First-principles data

BeSO4 [I-4], start: r²SCAN
functional: G0W0 from r2SCAN
minimum direct G0W0 band gap (r2SCAN starting point): 11.30 eV
energy of the minimum direct gap above E_g in r²SCAN-based G₀W₀: 0.22 eV

K3TeF [Pm-3m]
functional: DD-r2SCANH with spin-orbit coupling
computed band gap E_g: 4.5 eV

FeO(OH) [#43]
functional: r²SCAN
average volume per atom: 8 Å³/atom
experimental value: FeO(OH) (Cmc21): volume 9.31 Å³/atom (diffraction)

KMg2Cd2P3 [R-3m]
functional: HSE
computed min. direct gap: 1.02 eV

Cs2Pt [#62]
functional: r²SCAN
calculated density: 6.40 g/cm³
E_coh per atom: 2.47 eV/atom

Cr5F14 [#83]
functional: GGA-PBE
total magnetic moment per atom: 0.0 μB/atom

NaMnB2O5 [C2/c]
functional: r2SCAN+U
energy by which FM order is favored over the best competing order: 0.6 meV per magnetic atom

CrTeBr [#156]
functional: r2SCAN+rVV10
computed band gap E_g: 0.7 eV

Li2BaSrP2 [#164]
functional: r2SCANh
computed min. direct gap: 1.99 eV
calculated density: 3.50 g/cm³
formation energy ΔE_cp relative to the most competing phases: 1 meV atom⁻¹

TlZn4AsSe4 [#44]
functional: HSE
computed min. direct gap: 1.07 eV

KBaBi2O6 [Fm-3m]
functional: r²SCAN
average volume per atom: 16 Å³/atom

LiMoF4 [C2/m]
functional: r²SCAN
average volume per atom: 12 Å³/atom